Computed values

CuAlTe2 (space group I-42d), Mo substituting for Al, 1 in 8 / GGA-PBEsol / net spin magnetic moment per cell 1 μ_B / largest on-site spin moment 0.731 μ_B
rock salt CeO(001) surface, 14.8 Å thick film / HSE / DOS near EF (about ±0.2 eV) 0.526 states/eV per atom
LaNiGa (space group P63/mmc) / PET-OMat-S (machine-learned potential) (remark: doubtful: it relaxed to a cell whose proportions differ from the given one's by over 8%) / atomic volume 21.2 Å³/atom [observed: LaNiGa (P21/c): volume = 20.64 Å³/atom (diffraction)]
FeSeS(010) surface (space group P21/c), 13.8 Å thick film / PET-OMat-S (machine-learned potential) / surface energy per unit area 0.91 J m⁻²
Ru3CoNi2Al6 (space group I4/mmm) / DFT-LDA / DOS near EF (about ±0.4 eV) 0.283 states/eV per atom
Hf2Ta2CN3 (space group P-3m1), (11-20) surface, 7.7 Å film / HISS / DOS near EF (about ±0.2 eV) 0.307 states/eV per atom
AlGa3SeTe5 (space group Cm), bismuth at the tellurium position (BiTe) (site 2 of 5), on 1 of 15 sublattice sites / GGA-PBEsol / energy of substitution 0.97 eV
ZnSc6GeN8 (space group P-42m), phosphorus at the nitrogen position (PN) (next to 1 Ge and 3 Sc), on 1 of 16 sublattice sites / HSE / unit cell dimension a 4.906 angstrom / lattice parameter c 9.421 angstrom / average bond length at the dopant site (4 nearest neighbors) 2.403 angstrom / ΔV/V (per-atom volumes) 3.528 %
SrBiO2Cl (space group P21/m), (010) surface, 4.2 Å film / HSE / surface energy per unit area 0.41 J m⁻²
AuNb8(101) surface (space group I4/mmm), 6.4 Å thick film / GGA-PBEsol / DOS near EF (about ±0.2 eV) 1.154 states/eV per atom
ZnSe (space group P42/mnm) / MVS / median optical transition energy 6.624 eV
Ca6S5 (space group C2/m), nitrogen at the sulfur position (NS) (site 3 of 3), on 1 of 15 sublattice sites / HSE (remark: doubtful: it includes the strain energy of another functional's geometry) / energy of substitution 3.15 eV
CrMgF6(11-20) surface (space group P312), 7.2 Å thick film / HSE (remark: doubtful: this k-mesh is coarse for a metal) / VBM depth below vacuum 9.43 eV
In2Al2N3As (space group Pm) / r²SCAN+D3(BJ)-ATM / DOS near EF (about ±0.4 eV) 0.093 states/eV per atom
Al2GaNiPd2Hf3(010) surface (space group Amm2), 18.2 Å thick film / r²SCAN+rVV10 / surface energy per unit area 2.40 J m⁻²
Li2La4AgAuO4Se4 (space group I-42m) / HSE / density ρ 6.715 g/cm^3 / mean nearest-neighbour distance 2.519 angstrom / unit cell dimension a 5.807 angstrom / lattice parameter c 18.39 angstrom / mean Ag–neighbor distance (8 nearest neighbors) 2.784 angstrom / mean Au–neighbor distance (8 nearest neighbors) 2.782 angstrom
AlAg7 (space group Pmmm), lead at the silver position (PbAg) (site 3 of 4), on 1 of 28 sublattice sites / r²SCAN / DOS near EF (about ±0.4 eV) 0.271 states/eV per atom
Pd3Ni5Ge4 (space group Pm), Pt substituting for Pd (site 1 of 3), 1 in 6 / optB88-vdW / DOS near EF (about ±0.4 eV) 0.489 states/eV per atom
Ge4Si11C (space group Pm), neutral vacancy on the silicon sublattice (VSi) (site 6 of 11), 32-atom simulation cell, with respect to the elemental phases / MACE-MPA-0 (machine-learned potential) / energy of formation 1.48 eV
InTi(110) surface (space group Pmma), 10.2 Å thick film / r²SCAN / DOS near EF (about ±0.2 eV) 0.914 states/eV per atom
Mg4VO5 (space group I4/m) / HSE (remark: not the ground state) / magnetic moment per atom 0.30 μB/atom
rock-salt RaO, Y substituting for Ra, 1 in 16 / HSE (remark: doubtful) / net spin magnetic moment per cell 0.000 μ_B / largest on-site spin moment 0.000 μ_B
Y2C3N6 (space group C2/m) / GGA-PBEsol / direction-averaged optical dielectric constant 4.658 / long-wavelength refractive index n∞ averaged over polarisation directions 2.158
ZnPt5Rh4(101) surface (space group P4/mmm), 8.1 Å thick film / r²SCAN / vacuum work function 4.90 eV
antiferrodistortive TiSrO3, barium at the titanium position (BaTi), on 1 of 8 sublattice sites / HSE / calculated largest energy gap near the Fermi level 1.890 eV / calculated ε(lowest unoccupied) − ε(highest occupied) 0.508 eV / net spin magnetic moment per cell 2 μ_B / largest on-site spin moment 0.345 μ_B [observed: undoped TiSrO3 (perovskite, I4/mcm): band gap = 3.22 eV (single crystal, 8 K, photoluminescence)]
NiNbTa(110) surface (space group Fmmm), 4.2 Å thick film / HSE / vacuum work function 4.02 eV
PtRhGe2(010) surface (space group Pmn21), 16.6 Å thick film / HSE03 / calculated VBM–CBM gap 0.00 eV
WAlSe4 (space group C2/m) / PET-OMat-S+D3(BJ) (machine-learned potential) / Voigt–Reuss–Hill shear modulus 36.41 GPa / Hill-averaged Young's modulus 92.33 GPa / Poisson's ratio νH in the Hill approximation 0.268 / polycrystalline P-wave velocity 4.034 km/s / transverse sound velocity vt of the polycrystalline aggregate 2.271 km/s / θD from the mean sound velocity 274.2 K
In5N3As2 (space group R-3m), (11-20) surface, 6.9 Å film / GGA-PBEsol / vacuum work function 4.53 eV
SnSSe (space group P63mc), 2D sheet, 3 layers thick / PBE0@PBE (remark: doubtful) / VBM depth below vacuum 7.25 eV
Ir3HfCa2 (space group P63/mmc) / GGA-PBEsol (remark: without LO-TO splitting) / highest Γ-point phonon frequency 255 1/cm
AuPb2I7(100) surface (space group P-1), 12.9 Å thick film / PET-OMAD-S (machine-learned potential) / surface energy per unit area 0.11 J m⁻²